First-principles data

We ran DFT (r2SCAN) on Ca2MgO3 (Immm, no. 71) and found that its volume is 12.4 Å³/atom. We ran DFT (r2SCAN) on InGaAsSb (P4mm) and found that its density of states within about 0.2 eV of the Fermi level is 0.342 states/eV per atom, its mean Fermi velocity is 8.461 10⁵ m/s, its Drude plasma energy (mean over directions) is 5.406 eV, its Drude plasma energy (in the basal plane) is 6.460 eV, its Drude plasma energy (along c) is 2.052 eV and its resistivity times mean free path, ρλ (mean over directions) is 16.43 10⁻¹⁶ Ω m². When LuZnGa5 (P4/mmm) is calculated with DFT (PBEsol), the energy of formation is -0.24 eV/atom. In experiments on unstrained Ge3N4 (Fd-3m), the refractive index is 2.4 (Brillouin scattering combined with laser ultrasonics). When α-Ge3N4 (+3.6% biaxial strain in the (11-20) plane, other dimensions held) is calculated with DFT (r2SCAN), the lowest optical phonon at the zone centre (negative if imaginary) is 123.4 cm⁻¹, the mean electronic relative permittivity is 5.123 and the long-wavelength refractive index (mean over directions) is 2.263. We ran MACE-MPA-0 (machine-learned potential) on BiSbS2O2 (Cmcm, no. 63) and found that its volume is 18.3 Å³/atom. We ran DFT (PBEsol) on RhNiSi4 (R-3m) and found that its energy of formation is -0.52 eV/atom. We ran DFT (PBEsol) on K2SrSnS4 (I-42m, no. 121) (-4.5% biaxial strain in the (001) plane) and found that its energy relative to the unstrained cell is 19.42 meV/atom and its mean in-plane stress, positive in tension is -2.944 GPa. We ran DFT (PBEsol) on Zr6CN5 (P-31m, no. 162) and found that its bulk modulus is 258 GPa. When RuIrO4 (Cmmm, no. 65) is calculated with hybrid DFT (HSE06) (remark: without LO-TO splitting), the top optical phonon is 737 cm-1. When ordered Hf0.5Ti0.5Ge (R-3m, no. 166) is calculated with DFT (PBEsol), the bulk modulus is 122 GPa. We ran rev-vdW-DF2 on ScPtPdIn (F-43m, no. 216) (-3.6% biaxial strain in the (111) plane) and found that its volume is 17.0 Å³/atom. Experiment gives MgBi2O6 (P42/mnm) a = 4.826, c = 9.719 Å (trirutile, X-ray diffraction). We ran DFT (r2SCAN) on MgBi2O6 (P42/mnm) and found that its lattice constant a is 4.843 Å, its lattice constant c is 9.761 Å, its density is 7.808 g/cm³, its mean distance to the nearest neighbour is 2.087 Å, its shortest distance from Mg to its first shell of neighbours is 2.079 Å and its longest distance from Mg to its first shell of neighbours is 2.086 Å.